- PtLi2H4 [I4/mmm, #139]: r2SCANh formation energy -0.5 eV/atom
- AuPd2CaSb [P4/nmm, #129]: r²SCAN bulk modulus 91 GPa
- manganese orthoborate [R3c, #161]: r2SCAN+U density 3.74 g/cm³, energy above competing phases 30 meV/atom [expt.: Mn3(BO3)2 (jimboite, Pnnm): density = 3.98 g/cm³ (measured specific gravity)]
- NiVO6H6 [P1, #1]: r2SCAN+U+rVV10 formation energy -1.4 eV/atom
- PdPb2Br6 [P2_1/c, #14]: r2SCAN+rVV10 magnetic moment 0.0 μB/atom
- Ga4Pt9Mn6 [C2/m, #12]: r²SCAN density 13.57 g/cm³, energy above competing phases 36 meV/atom, cohesive energy 5.00 eV/atom, states at Fermi level 0.24 per eV per atom
- Ca2RuO3Cl [Pmc21]: r2SCAN+rVV10 (remark: the magnetic order is undecided) largest atomic moment 0.58 μB, magnetisation 0.12 T, size of the spin polarisation at Fermi level 100 %, lead of parallel spins over the best other order 1 meV per magnetic atom
- ScAgCs2F6 [P4/mmm, #123]: HSE06 calculated least direct gap 5.69 eV
- Mn2TiRuO6 [R3]: r2SCAN+U formation energy -2.1 eV/atom
- ReCuN2 [P-6m2, #187]: HSE06 calculated band gap 1.3 eV
- Ga2HgO2Se2 [P2_1, #4]: HSE06 calculated least direct gap 1.72 eV
- Cs2O [Pnma]: r²SCAN volume 34 Å³/atom [expt.: Cs2O (R-3m): volume = 33.10 Å³/atom (diffraction)]